Calculated properties

We ran DFT (PBEsol) on ZrSi3O8 in P3 and found that its density is 2.257 g/cm³, its mean distance to the nearest neighbour is 1.647 Å, its lattice constant a is 5.306 Å, its lattice constant c is 9.157 Å and its mean distance from the Zr site to its 4 nearest neighbours is 1.946 Å.
We ran DFT (r2SCAN) on Mo₃ZrN₄ in P-3m1 (P = 6 GPa) and found that its change in volume is -1.775 %.
When CrGeTe₂ in Pnnm ((001) biaxial strain, ε = +1.6%) is calculated with DFT (PBE), the volume is 26 Å³ per atom.
When MoSi2-type Al₂Os ((001) biaxial strain, ε = +1.6%) is calculated with DFT (PBE), the energy relative to the unstrained cell is 8.089 meV/atom and the mean in-plane stress, positive in tension is 5.653 GPa.
We ran DFT (r2SCAN) on Si₄GeSn₃ in Cmm2 ((001) biaxial strain, ε = +1.6%) and found that its longest distance from Ge to its first shell of neighbours is 2.645 Å and its strain normal to the (001) plane is -1.296 %.
When Sn₂SrBaSe₆ in Imm2 is calculated with MACE-MPA-0 (machine-learned potential), the formation energy is -0.9 eV per atom.
When Ta₂Ti₂Si₃Ge in Pmm2 is calculated with DFT (r2SCAN), the density of states within about 0.2 eV of the Fermi level is 0.393 states/eV per atom.
We ran DFT (r2SCAN) on ZrHfO₄ in P-4m2 and found that its hole mass (harmonic mean over directions) is 1.161 m_e.
As measured, GaAlO3 (alloy, R-3c) has a band gap of 6.45 eV (film, XPS energy-loss onset). When GaAlO3 in R32 (+2% biaxial strain in the (0001) plane, other dimensions held) is calculated with HSE06@PBE, the theoretical band gap is 5.3 eV.
We ran DFT (PBEsol) on GaAlN2 in Pm (+1.2% biaxial strain in the (010) plane) (remark: doubtful) and found that its hole mass (harmonic mean over directions) is 0.635 m_e.
When a sheet of In2Te3 (+2% biaxial strain in its plane) is calculated with DFT (PBEsol) (remark: doubtful), the density of states within about 0.2 eV of the Fermi level is 0.419 states/eV per atom and the energy relative to the unstrained cell is 5.817 meV/atom.
When PF₅ in I4/m is calculated with r²SCAN+D3(BJ) (remark: without LO-TO splitting), the highest zone-center phonon is 962 cm⁻¹.